{"compound": "In₆N₃PAs₂", "space_group": "P3m1, No. 156", "system": "P3m1 ordering, 8% unlike pairs", "method": "DFT-PBEsol", "average DOS within approximately ±0.4 eV of the Fermi level [states/eV per atom]": 0.134, "energy relative to the P3m1 ordering with 33% unlike pairs [meV atom⁻¹]": -10.85}
{"compound": "MoTaN", "space_group": "P4/nmm, No. 129", "system": "at 6 GPa", "method": "DFT-r2SCAN", "lattice parameter along the a axis [angstrom]": 3.064, "length of lattice vector c [angstrom]": 7.775, "mass density [g/cc]": 13.23, "mean NN distance [angstrom]": 2.184, "smallest first-neighbour distance of molybdenum [angstrom]": 2.179, "distance from Mo to its farthest first-shell neighbor [angstrom]": 2.179, "experiment": "MoTaN (Z phase, filled θ-CuTi type, P4/nmm) at ambient pressure: a = 3.081, c = 7.8 Å"}
{"compound": "ordered BaZnGe₀.₅Sn₀.₅", "space_group": "P6̄m2, No. 187", "system": "-3% [0001] uniaxial strain", "method": "DFT-r2SCAN", "computed band gap [eV]": 0.00}
{"compound": "PdHfZr₂Si₄", "space_group": "Pm, No. 6", "system": "+3.6% strain along the [100] axis, no transverse cell relaxation", "method": "MACE-MPA-0 (machine-learned potential)", "energy relative to the unstrained structure [meV atom⁻¹]": 14.49, "longitudinal stress in uniaxial tension (+) or compression (−) [GPa]": 7.120}
{"compound": "Ag2Mo2O7", "space_group": "P-1", "system": "-1% biaxial strain in the (100) plane", "method": "DFT-HSE06", "computed band gap [eV]": 3.42, "experiment": "unstrained Ag2Mo2O7 (P-1): band gap 2.63 eV (diffuse reflectance)"}
{"compound": "Sc₂SbTe", "space_group": "Pmmn, No. 59", "method": "DFT-HSE06", "volume per atom [Å³ per atom]": 25.7}
{"compound": "BiPbRb", "space_group": "P6₃mc, No. 186", "system": "lattice fixed to that of RbSnBi", "method": "B3PW91", "computed minimum direct band gap [eV]": 0.797}
{"compound": "Mn3N", "space_group": "P6322", "system": "+0.8% biaxial strain in the (10-10) plane", "method": "DFT-PBEsol", "volume per atom [Å³ per atom]": 9.5}
{"compound": "Pt₂TaSe₃Te₃", "space_group": "Cm, No. 8", "system": "at 8 GPa", "method": "rVV10", "volume per atom [Å³ per atom]": 22.5}
{"compound": "BeSnS₂", "space_group": "R3̄m, No. 166", "system": "at 1.5 GPa", "method": "PET-MAD-S 1.6 (machine-learned potential)", "volume per atom [Å³ per atom]": 17.5}
{"compound": "Zn₄Cu₃Ag", "space_group": "P4/mmm, No. 123", "system": "+0.75% [001] uniaxial strain", "method": "DFT-PBEsol", "average DOS within approximately ±0.2 eV of the Fermi level [states/eV per atom]": 0.254}
{"compound": "Sn₄ReTa₃W₄", "space_group": "Amm2, No. 38", "method": "PET-OMat-S (machine-learned potential)", "softest optical mode frequency at q = 0 (negative if unstable) [cm^-1]": 47.31}